Relaxed structures from a DFT study of Mo on Al's site in AlN (P63mc)

They can include metastable forms, forms that only their symmetry keeps from distorting, and reference structures, such as a clean host or a free molecule. Many lattices were held, and may come from another functional.

A supercell with the defect (35 Al, 1 Mo and 36 N atoms, charge -1, net moment 4 μB), relaxed in r2SCAN:
72
Lattice="9.3154 0 0 4.6577 8.0673 0 0 0 9.952" pbc="T T T"
Mo 9.438 1.72 0.005
Al 3.098 1.81 0.019
Al 6.187 1.798 0.008
Al 7.746 4.499 0.007
Al 10.853 4.459 0.011
Al 6.191 7.169 0.019
Al 12.433 7.195 0.011
N 3.115 1.789 1.929
N 6.211 1.793 1.915
N 4.655 4.483 1.899
N 7.763 4.481 1.914
N 10.865 4.486 1.922
N 6.218 7.164 1.929
N 9.317 7.17 1.901
N 12.416 7.171 1.922
N 9.309 1.796 2.105
Al 1.558 0.893 2.518
Al 4.663 0.889 2.489
Al 7.753 0.888 2.523
Al 3.101 3.586 2.49
Al 6.21 3.586 2.487
Al 9.317 3.598 2.523
Al 4.655 6.278 2.49
Al 7.771 6.273 2.489
Al 10.865 6.276 2.488
N 1.568 0.887 4.427
N 4.664 0.887 4.385
N 7.752 0.891 4.428
N 3.107 3.59 4.384
N 6.206 3.588 4.381
N 9.315 3.597 4.428
N 4.655 6.271 4.384
N 7.774 6.274 4.385
N 10.863 6.277 4.389
Al 3.122 1.797 4.969
Al 6.201 1.797 4.98
Al 9.318 1.791 4.985
Al 4.657 4.482 4.978
Al 7.754 4.488 4.98
Al 10.874 4.49 4.984
Al 6.215 7.154 4.969
Al 9.318 7.17 4.995
Al 12.416 7.162 4.984
N 3.13 1.807 6.846
N 6.21 7.142 6.846
N 6.193 1.807 6.859
N 9.322 1.788 6.92
N 4.656 4.482 6.869
N 7.741 4.489 6.859
N 10.879 4.489 6.867
N 9.314 7.171 6.898
N 12.419 7.157 6.867
Al 1.601 0.868 7.404
Al 4.658 0.905 7.494
Al 7.728 0.886 7.453
Al 3.106 3.587 7.465
Al 6.205 3.588 7.472
Al 9.306 3.62 7.453
Al 4.657 6.273 7.465
Al 7.755 6.27 7.494
Al 10.873 6.271 7.503
N 1.792 0.759 9.238
N 7.578 0.832 9.29
N 9.278 3.776 9.291
N 4.65 0.912 9.384
N 3.115 3.597 9.355
N 6.197 3.593 9.37
N 4.653 6.26 9.355
N 7.745 6.273 9.385
N 10.881 6.267 9.392
Al 4.65 4.486 9.948
Al 9.313 7.172 9.946

A supercell with the defect (95 Al, 1 Mo and 96 N atoms, charge -1, net moment 4 μB), relaxed in r2SCAN:
192
Lattice="12.4205 0 0 6.2102 10.7565 0 0 0 14.928" pbc="T T T"
Al 3.117 1.809 0.019
Al 6.206 1.799 0.016
Al 9.279 1.8 0.01
Al 4.657 4.487 0.007
Al 7.755 4.487 0.01
Al 10.843 4.509 0.01
Al 13.965 4.461 0.013
Al 6.205 7.169 0.007
Al 9.308 7.171 0.016
Al 12.421 7.163 0.004
Al 15.526 7.171 0.013
Al 7.755 9.841 0.019
Al 10.858 9.866 0.004
Al 13.98 9.864 0.004
Al 17.092 9.878 0.013
N 3.12 1.79 1.927
N 6.212 1.796 1.918
N 9.306 1.795 1.916
N 4.655 4.482 1.911
N 7.76 4.483 1.912
N 10.861 4.488 1.916
N 13.975 4.489 1.922
N 6.208 7.172 1.911
N 9.312 7.167 1.918
N 12.419 7.17 1.91
N 15.527 7.17 1.916
N 7.772 9.848 1.927
N 10.869 9.859 1.911
N 13.973 9.861 1.91
N 17.073 9.853 1.922
N 12.415 1.795 2.085
Al 1.561 0.891 2.511
Al 4.663 0.894 2.5
Al 7.762 0.896 2.498
Al 10.856 0.889 2.512
Al 3.1 3.582 2.5
Al 6.208 3.587 2.497
Al 9.317 3.584 2.499
Al 12.421 3.6 2.512
Al 4.657 6.275 2.496
Al 7.76 6.276 2.497
Al 10.867 6.275 2.498
Al 13.974 6.276 2.495
Al 6.21 8.97 2.5
Al 9.321 8.96 2.5
Al 12.422 8.963 2.489
Al 15.525 8.962 2.495
N 1.57 0.887 4.42
N 4.664 0.894 4.402
N 7.762 0.896 4.4
N 10.854 0.889 4.418
N 3.106 3.586 4.404
N 6.21 3.587 4.397
N 9.315 3.586 4.402
N 12.42 3.602 4.418
N 4.658 6.275 4.396
N 7.762 6.275 4.397
N 10.869 6.277 4.4
N 13.974 6.278 4.399
N 6.211 8.964 4.404
N 9.321 8.96 4.402
N 12.423 8.963 4.392
N 15.524 8.962 4.399
Al 3.11 1.79 4.989
Al 6.212 1.793 4.982
Al 9.312 1.792 4.99
Al 12.422 1.792 4.961
Al 4.658 4.483 4.982
Al 7.762 4.483 4.982
Al 10.867 4.485 4.99
Al 13.973 4.486 4.988
Al 6.21 7.17 4.982
Al 9.316 7.169 4.982
Al 12.421 7.172 4.982
Al 15.525 7.171 4.982
Al 7.767 9.857 4.989
Al 10.872 9.858 4.983
Al 13.972 9.859 4.982
Al 17.075 9.858 4.988
N 3.109 1.792 6.889
N 6.212 1.794 6.88
N 9.313 1.793 6.889
N 12.421 1.792 6.875
N 4.66 4.483 6.879
N 7.76 4.483 6.878
N 10.866 4.483 6.889
N 13.973 4.484 6.888
N 6.209 7.167 6.879
N 9.315 7.168 6.88
N 12.42 7.173 6.881
N 15.526 7.17 6.88
N 7.764 9.856 6.889
N 10.872 9.857 6.88
N 13.971 9.858 6.881
N 17.076 9.858 6.888
Al 1.55 0.898 7.468
Al 4.662 0.894 7.467
Al 7.761 0.894 7.47
Al 10.872 0.899 7.47
Al 3.108 3.588 7.466
Al 6.21 3.586 7.469
Al 9.312 3.588 7.467
Al 12.421 3.58 7.47
Al 4.657 6.275 7.47
Al 7.763 6.274 7.469
Al 10.869 6.277 7.47
Al 13.973 6.277 7.471
Al 6.209 8.96 7.466
Al 9.32 8.961 7.467
Al 12.422 8.963 7.476
Al 15.523 8.963 7.471
N 1.552 0.898 9.373
N 4.665 0.892 9.36
N 7.76 0.893 9.364
N 10.873 0.9 9.374
N 3.11 3.591 9.356
N 6.21 3.586 9.365
N 9.309 3.59 9.356
N 12.42 3.58 9.374
N 4.656 6.276 9.365
N 7.763 6.275 9.365
N 10.87 6.279 9.364
N 13.972 6.279 9.365
N 6.208 8.958 9.356
N 9.324 8.961 9.36
N 12.422 8.964 9.374
N 15.522 8.963 9.365
Al 3.117 1.798 9.939
Al 9.309 1.798 9.947
Al 10.86 4.485 9.947
Al 7.764 9.847 9.939
Al 6.211 1.792 9.96
Al 12.422 1.792 9.984
Al 4.659 4.484 9.958
Al 7.761 4.483 9.96
Al 13.977 4.485 9.951
Al 6.209 7.169 9.958
Al 9.316 7.171 9.96
Al 12.421 7.17 9.967
Al 15.524 7.172 9.964
Al 10.868 9.86 9.966
Al 13.974 9.86 9.967
Al 17.078 9.855 9.951
N 3.13 1.804 11.818
N 9.297 1.805 11.829
N 10.847 4.49 11.829
N 13.983 4.487 11.835
N 7.765 9.831 11.818
N 17.078 9.848 11.835
N 6.21 1.796 11.853
N 12.428 1.788 11.914
N 4.661 4.486 11.85
N 7.756 4.485 11.854
N 6.208 7.165 11.85
N 9.312 7.168 11.853
N 12.42 7.168 11.864
N 15.524 7.171 11.858
N 10.865 9.861 11.865
N 13.975 9.861 11.864
Al 1.609 0.864 12.393
Al 10.827 0.883 12.437
Al 3.107 3.586 12.439
Al 6.208 3.587 12.45
Al 9.311 3.588 12.445
Al 12.412 3.628 12.437
Al 4.656 6.275 12.45
Al 7.761 6.276 12.45
Al 6.21 8.962 12.439
Al 4.661 0.903 12.462
Al 7.761 0.902 12.457
Al 10.862 6.273 12.457
Al 13.976 6.27 12.464
Al 9.312 8.958 12.462
Al 12.421 8.964 12.46
Al 15.531 8.963 12.464
N 1.814 0.746 14.227
N 10.663 0.823 14.272
N 3.123 3.6 14.331
N 6.208 3.592 14.349
N 9.296 3.597 14.344
N 12.382 3.801 14.272
N 4.659 6.274 14.348
N 7.757 6.274 14.349
N 6.208 8.942 14.331
N 4.686 0.907 14.355
N 7.729 0.903 14.351
N 10.846 6.302 14.351
N 13.988 6.282 14.357
N 9.321 8.935 14.355
N 15.527 8.948 14.357
N 12.421 8.964 14.354
Mo 12.54 1.724 14.907

A supercell with the defect (35 Al, 1 Mo and 36 N atoms, charge -1, net moment 4 μB), relaxed in HSE06 with r2SCAN's correction to the forces for the k-mesh:
72
Lattice="9.3133 0 0 4.6567 8.0656 0 0 0 9.9491" pbc="T T T"
Al 3.129 1.806 0.012
Al 6.195 1.808 0.015
Al 7.771 4.477 0.006
Al 10.867 4.488 0.005
Al 6.198 7.19 0.014
Al 12.432 7.181 0.016
N 3.104 1.791 1.919
N 6.202 1.79 1.922
N 4.656 4.482 1.899
N 7.762 4.479 1.917
N 10.861 4.477 1.915
N 6.215 7.164 1.925
N 9.311 7.167 1.901
N 12.408 7.163 1.927
N 9.312 1.786 2.096
Al 1.559 0.889 2.523
Al 4.656 0.89 2.489
Al 7.755 0.891 2.521
Al 3.103 3.587 2.487
Al 6.213 3.586 2.487
Al 9.313 3.588 2.517
Al 4.658 6.278 2.489
Al 7.768 6.272 2.487
Al 10.859 6.271 2.487
N 1.568 0.892 4.43
N 4.658 0.89 4.384
N 7.75 0.891 4.429
N 3.112 3.591 4.381
N 6.209 3.592 4.382
N 9.317 3.595 4.425
N 4.661 6.273 4.385
N 7.772 6.276 4.387
N 10.86 6.275 4.386
Al 3.118 1.799 4.974
Al 6.195 1.798 4.971
Al 9.313 1.789 4.987
Al 4.658 4.483 4.977
Al 7.756 4.487 4.98
Al 10.874 4.487 4.979
Al 6.215 7.158 4.979
Al 9.314 7.169 4.993
Al 12.413 7.156 4.975
N 6.183 1.808 6.849
N 3.125 1.808 6.852
N 9.309 1.784 6.925
N 4.656 4.482 6.869
N 7.744 4.487 6.861
N 10.882 4.487 6.858
N 12.414 7.147 6.855
N 6.209 7.151 6.86
N 9.312 7.169 6.895
Al 1.598 0.883 7.435
Al 7.712 0.877 7.424
Al 4.657 0.906 7.491
Al 3.108 3.589 7.468
Al 6.208 3.589 7.467
Al 9.316 3.621 7.454
Al 4.658 6.275 7.465
Al 7.756 6.269 7.497
Al 10.872 6.269 7.495
N 1.772 0.819 9.274
N 7.534 0.797 9.264
N 9.327 3.781 9.284
N 4.662 0.915 9.381
N 3.119 3.599 9.364
N 6.204 3.598 9.361
N 4.661 6.266 9.354
N 7.75 6.274 9.386
N 10.884 6.275 9.384
Mo 9.284 1.688 9.94
Al 4.661 4.49 9.946
Al 9.315 7.173 9.943

A supercell with the defect (35 Al, 1 Mo and 36 N atoms, charge -1, net moment 4 μB), relaxed in PBEsol with r2SCAN's correction to the forces for the k-mesh:
72
Lattice="9.3391 0 0 4.6695 8.0879 0 0 0 9.9644" pbc="T T T"
Al 3.09 1.809 0.019
Al 6.224 1.797 0.006
Al 7.758 4.501 0.015
Al 10.887 4.463 0.018
Al 6.215 7.17 0.017
Al 12.458 7.199 0.007
N 3.121 1.79 1.932
N 6.225 1.793 1.918
N 4.664 4.489 1.903
N 7.778 4.493 1.923
N 10.893 4.5 1.931
N 6.227 7.182 1.926
N 9.337 7.186 1.905
N 12.447 7.188 1.92
N 9.338 1.8 2.082
Al 1.565 0.895 2.516
Al 4.676 0.892 2.491
Al 7.778 0.895 2.514
Al 3.108 3.592 2.494
Al 6.225 3.591 2.49
Al 9.341 3.606 2.521
Al 4.666 6.292 2.49
Al 7.789 6.292 2.493
Al 10.894 6.296 2.491
N 1.572 0.893 4.43
N 4.678 0.893 4.394
N 7.779 0.897 4.427
N 3.118 3.599 4.394
N 6.224 3.598 4.388
N 9.341 3.611 4.432
N 4.67 6.288 4.388
N 7.795 6.296 4.393
N 10.894 6.299 4.396
Al 3.128 1.799 4.98
Al 6.219 1.8 4.985
Al 9.343 1.798 4.988
Al 4.669 4.493 4.983
Al 7.772 4.501 4.98
Al 10.903 4.504 4.985
Al 6.229 7.174 4.976
Al 9.342 7.19 5.003
Al 12.451 7.182 4.986
N 3.128 1.801 6.867
N 6.209 1.805 6.871
N 9.342 1.795 6.927
N 4.664 4.489 6.878
N 7.755 4.5 6.865
N 10.904 4.499 6.874
N 6.22 7.158 6.86
N 9.336 7.186 6.909
N 12.45 7.17 6.873
Al 1.592 0.867 7.43
Al 9.328 3.633 7.445
Al 4.671 0.905 7.508
Al 7.754 0.883 7.463
Al 3.112 3.593 7.475
Al 6.22 3.594 7.479
Al 4.667 6.285 7.477
Al 7.774 6.285 7.503
Al 10.902 6.287 7.511
N 1.743 0.761 9.28
N 7.632 0.822 9.305
N 9.301 3.796 9.298
N 4.663 0.916 9.402
N 3.126 3.604 9.366
N 6.213 3.6 9.378
N 4.667 6.277 9.374
N 7.77 6.286 9.397
N 10.908 6.277 9.404
Mo 9.446 1.821 9.96
Al 4.662 4.491 9.961
Al 9.337 7.188 9.958
